compound, space group, case, method, remark, result, expt.
tetragonal beryllium arsenide, "I-42d, tetragonal", -, the RPA on formation and cohesion (on PBEsol's orbitals), from grey As, formation energy E_f at the RPA level -0.19 eV per atom, -
trigonal Pd2Li7As3, "P3m1, trigonal", -, r2SCAN, -, B_0 64 GPa, -
RbNaIn2O4, P2/m, -, r2SCAN, -, cell volume per atom 14.3 Å³ per atom, -
tetragonal osmium(IV) chloride, "I4/mmm, tetragonal", -, r2SCAN+rVV10, -, cell volume per atom 23.2 Å³ per atom, -
rhombohedral MnSr4O5, "R3m, rhombohedral", -, r2SCAN+U, -, ΔE_f -2.76 eV per atom, -
rhombohedral TcMnO3, "R3c, rhombohedral", element: Tc, PBEsol+U+V (U and V by linear response), -, maximum local magnetic moment (PBEsol+U+V) 4.13 μB, -
PtSi2As2, P21/c, -, r2SCAN+rVV10, -, ΔE_f -0.26 eV per atom, -
tetragonal GdLiS2, "I41/amd, tetragonal", -, r2SCAN, -, max. atomic moment 6.96 μB; μ_0M 0.00 T; energy by which FM order is favored over the best competing order -3 meV per magnetic atom, -
RbB3O5, Cc, -, r2SCAN, -, cell volume per atom 12.3 Å³ per atom, RbB3O5 (P212121): volume = 12.39 Å³/atom (diffraction)
hexagonal AuEuSb, "P63/mmc, hexagonal", -, r2SCAN, -, net spin moment 2.33 μ_B/atom, "saturation moment per atom = 2.273 μB (single crystal, in a saturating field, in the basal plane, Isothermal magnetization at 2 K)"
LiTl9Mn3F24, P4/mmm, -, r2SCAN+U, -, theoretical energy gap 2.57 eV, -
trigonal RhPt2Se6, "P-31m, trigonal", -, r2SCAN, -, Se p contribution to the DOS at the Fermi level 74 %, -
orthorhombic In4Ba5Te4S7, "Imm2, orthorhombic", -, r2SCAN, -, ΔE_f -1.57 eV per atom, -
orthorhombic NbSr2O3N, "Cmcm, orthorhombic", -, r2SCAN+rVV10, -, ΔE_f -2.76 eV per atom, -
CeNiC2, Cc, no spin, r2SCAN, -, ρ 7.23 g/cm^3; E_coh per atom 6.25 eV per atom; DOS at E_F 1.132 per eV per atom, -
orthorhombic Mn4NaSbSe3, "Imm2, orthorhombic", -, r2SCAN, -, ρ 4.43 g/cm^3; E_coh per atom 3.39 eV per atom, -